Computed values

We ran PBEsol on Ti₃Nb₃Al₂C₄ (P3m1) (under biaxial strain of +1.5% in the (0001) plane) and found that its average volume per atom is 13.0 A^3/atom.
We ran MACE-MPA-0 (machine-learned potential) on thorium brannerite (ThTi₂O₆) and found that its average volume per atom is 13.2 A^3/atom. When it is measured, the volume is 12.84 Å³/atom (diffraction).
When Hf₃ZrSe₈ (C2/m) (C2/m-ordered) is calculated with r2SCAN+D3(BJ), the average volume per atom is 25.2 A^3/atom.
When Mg₃B₅C (Amm2) (under biaxial strain of +1.2% in the (010) plane) is calculated with PET-OMAD-S (machine-learned potential), the average volume per atom is 9.3 A^3/atom.
When TlGaSSe (P-6m2) (-2% uniaxial strain along [1-100]) is calculated with PET-OMAD-S+D3(BJ) (machine-learned potential), the average volume per atom is 23.9 A^3/atom.
When SnSiO₄ (I4̄) is calculated with SevenNet-0 (machine-learned potential), the average volume per atom is 19.0 A^3/atom.
We ran PBEsol+SOC on alpha-Al and found that its average volume per atom is 16.1 A^3/atom. In the lab, it shows a volume of 16.41 Å³/atom (diffraction).
When ZrTiSi₄ (Amm2) is calculated with LDA, the average volume per atom is 14.9 A^3/atom.
We ran PBE on Sc2InAlN4 (P2/m) and found that its average volume per atom is 11.2 A^3/atom.
When HfTiO₄ (P4̄m2) is calculated with SevenNet-l3i5 (machine-learned potential), the average volume per atom is 10.7 A^3/atom.
We ran PBE+D3(BJ) on ReMoSe₂S₂ (P3m1) and found that its average volume per atom is 18.1 A^3/atom.
We ran LDA on MgZn₂O₃ (P3m1) (under biaxial strain of +2.25% in the (0001) plane) and found that its average volume per atom is 11.6 A^3/atom.
When Co₂Te₃ (R3̄) is calculated with MACE-MPA-0 (machine-learned potential), the average volume per atom is 20.9 A^3/atom.
When WSTe (R3m) is calculated with PET-OMat-S+D3(BJ) (machine-learned potential), the average volume per atom is 20.6 A^3/atom.
We ran PBE+rVV10L on V₃Mn (Cmmm) and found that its average volume per atom is 12.5 A^3/atom.
We ran PET-MAD-S 1.6 (machine-learned potential) on NbZn (P4/mmm) and found that its average volume per atom is 15.8 A^3/atom.